DFT results

## TiHfH₄ (P4/mmm, #123)
DFT (PBEsol) results
density of states within about 0.4 eV of the Fermi level: 0.307 states/eV per atom
shear modulus (Hill average): 35.42 GPa
Young's modulus (Hill average): 98.62 GPa
highest zone-centre vibration of the computed cell: 1397 cm⁻¹
energy of mixing from TiH2 and HfH2 in the I4/mmm structure: 2.609 meV/atom
Poisson's ratio (Hill average): 0.392

## Au₂PtSc₃ (P-3m1, #164)
DFT (PBEsol) results
density of states within about 0.4 eV of the Fermi level: 0.735 states/eV per atom
shear modulus (Hill average): 41.68 GPa
Young's modulus (Hill average): 112.8 GPa
highest zone-centre vibration of the computed cell: 221.6 cm⁻¹
energy of mixing from ScAu and ScPt in the Pm-3m structure: 2.852 meV/atom
Poisson's ratio (Hill average): 0.353

## In (Im-3m)
DFT (r2SCAN) results
density of states within about 0.4 eV of the Fermi level: 0.459 states/eV per atom

## NbTaN₂ (P-6m2, #187), superlattice with a 2 + 2 repeat
rSCAN results
density of states within about 0.4 eV of the Fermi level: 0.075 states/eV per atom

## AlB2-type VB2 (P6/mmm)
WC results
density of states within about 0.4 eV of the Fermi level: 0.385 states/eV per atom

## Ru2AlSi (P4/mmm)
DFT (PBEsol) results
density of states within about 0.4 eV of the Fermi level: 0.391 states/eV per atom
shear modulus (Hill average): 136.7 GPa
Young's modulus (Hill average): 348.1 GPa
highest zone-centre vibration of the computed cell: 392.5 cm⁻¹
Poisson's ratio (Hill average): 0.274
longitudinal speed of sound in a polycrystal: 7.193 km/s

## fcc Ca (Fm-3m)
r2SCAN+D4 results
density of states within about 0.4 eV of the Fermi level: 1.049 states/eV per atom

## fluorite-type Ga₂Au
PBE+D3(BJ) results
density of states within about 0.4 eV of the Fermi level: 0.311 states/eV per atom
Drude plasma energy (mean over directions): 7.639 eV
resistivity times mean free path, ρλ (mean over directions): 10.15 10⁻¹⁶ Ω m²

## WC-type NbN (P-6m2)
DFT (r2SCAN) results
density of states within about 0.4 eV of the Fermi level: 0.102 states/eV per atom

## CsCl-type AlRh
PW91 results
remark: doubtful
density of states within about 0.4 eV of the Fermi level: 0.290 states/eV per atom

## rock-salt TaC
DFT-LDA results
density of states within about 0.4 eV of the Fermi level: 0.313 states/eV per atom
Drude plasma energy (mean over directions): 8.234 eV
resistivity times mean free path, ρλ (mean over directions): 6.968 10⁻¹⁶ Ω m²
lab value: plasma energy 7.9 eV (fit to optical phase data)

## body-centered cubic Mo
DFT (PBEsol) results
density of states within about 0.4 eV of the Fermi level: 0.639 states/eV per atom
shear modulus (Hill average): 126.5 GPa
Young's modulus (Hill average): 329.9 GPa
elastic constant C11: 495.3 GPa
elastic constant C12: 173.6 GPa
elastic constant C44: 107.6 GPa
lab value: shear modulus 122 GPa (bcc), Young's modulus 330 GPa (annealed), C11 465 GPa (body-centered cubic, quoted earlier experiment), C12 172.4 GPa (bcc, single crystal, 298 K), C44 109.2 GPa (single crystal, 273 K)